wurtzite cadmium selenide [P6₃mc] | DFT (r2SCAN) | mean atomic volume 28.9 A^3/atom; vs lab value: volume = 28.05 Å³/atom (diffraction)
BaSbAs [Amm2], external pressure of 4.5 GPa | vdW-DF | mean atomic volume 31.5 A^3/atom